formula; space group; case; theory; magnetization M [Bohr magnetons per atom]; measured
RuPtPdNi; Pmmm; on the lattice of FePtPdNi; RPBE; 0.00; -
CoAu₂Cu; C2/m; at 3 GPa; PBEsol; 0.44; -
TaCrN₂; P6̄m2; -; PBE; 0.20; -
LuRhCo; Imma; +3% biaxial strain in the (001) plane; RPBE; 0.46; -
FePtNi₂; P2/m; -; LDA (VWN); 1.11; -
LuCo₂F₈; I4̄2m; -; PBE+U; 0.00; -
FeZnS3O8; C2; -; r²SCAN; 0.00; -
Ru₂Ge₃; I4/mmm; -; r²SCAN; 0.26; -
MnCrP₈; C2; -; TPSS; 0.13; -
Ca₂NiAl₃O₈; P2₁; -; PBE+U; 0.21; -
MnFePtNi₉; Amm2; +1.2% biaxial strain in the (001) plane; PBEsol; 0.99; -
Cr3S4-type Fe₃Se₄; -; spins ferromagnetic; HSE06; 1.14; Fe3Se4 (C2/m): saturation moment per atom 0.09857 μB (experimental value quoted from Adachi 1961)